First-principles data

1. GeSi2O6 (C222), +1% biaxial strain in the (100) plane: PBEsol average volume per atom 15.0 Å³ per atom
2. Cu3SbSe4 (I-42m), +1% biaxial strain in the (001) plane: PBE average volume per atom 24.4 Å³ per atom [experiment: unstrained Cu3SbSe4 (I-42m): volume 22.59 Å³/atom (diffraction)]
3. In3PAs2 (P3m1): PBE+D3 average volume per atom 28.1 Å³ per atom
4. In2AlPAs2 (Cm), at 8 GPa: PBE+D3(BJ) average volume per atom 23.0 Å³ per atom
5. MnNbP2 (P-3m1), at 3 GPa: PBE average volume per atom 14.2 Å³ per atom
6. intermetallic EuPdGa3 (Cmcm): PBE+U average volume per atom 20.5 Å³ per atom
7. calcium manganese nitride CaMnN2 (P63/mmc), +0.5% biaxial strain in the (11-20) plane: PBE average volume per atom 11.0 Å³ per atom
8. titanium molybdenum nitride Ti2MoN3 (Immm): AM05 average volume per atom 9.5 Å³ per atom
9. SiSn (P63mc), at 4 GPa: PBEsol average volume per atom 25.5 Å³ per atom
10. Li2AgIn (F-43m): PET-OMat-S (machine-learned potential) average volume per atom 17.9 Å³ per atom [experiment: volume 17.74 Å³/atom (diffraction)]
11. barium copper tin selenide (Ama2), -2.4% biaxial strain in the (100) plane: PET-OMAD-S (machine-learned potential) average volume per atom 25.0 Å³ per atom [experiment: unstrained BaCu2SnSe4 (Ama2): volume 26.37 Å³/atom (298 K, diffraction)]
12. cadmium manganese telluride CdMnTe2 (Cm), -1.5% biaxial strain in the (001) plane: CHGNet 0.3.0 (machine-learned potential) average volume per atom 33.9 Å³ per atom
13. intermetallic Ta3W4 (R3): PBE average volume per atom 16.9 Å³ per atom
14. Ti3Ir3Ge2Si (P3): r²SCAN average volume per atom 15.0 Å³ per atom
15. wurtzite cadmium monosulfide: MS2 average volume per atom 25.4 Å³ per atom [experiment: volume 25.12 Å³/atom (diffraction)]
16. yttrium dicarbide (P6/mmm): PBE average volume per atom 10.8 Å³ per atom [experiment: YC2 (I4/mmm): volume 13.95 Å³/atom (diffraction)]